Computed values

YSc2Al2 in P4/mbm
functional: r²SCAN
formation energy: -0.35 eV/atom

Cs2NaYBr6 in P2_1/c
functional: r2SCAN+rVV10
volume per atom: 35.2 A^3/atom
expt.: Cs2NaYBr6 (Fm-3m): volume 36.12 Å³/atom (diffraction)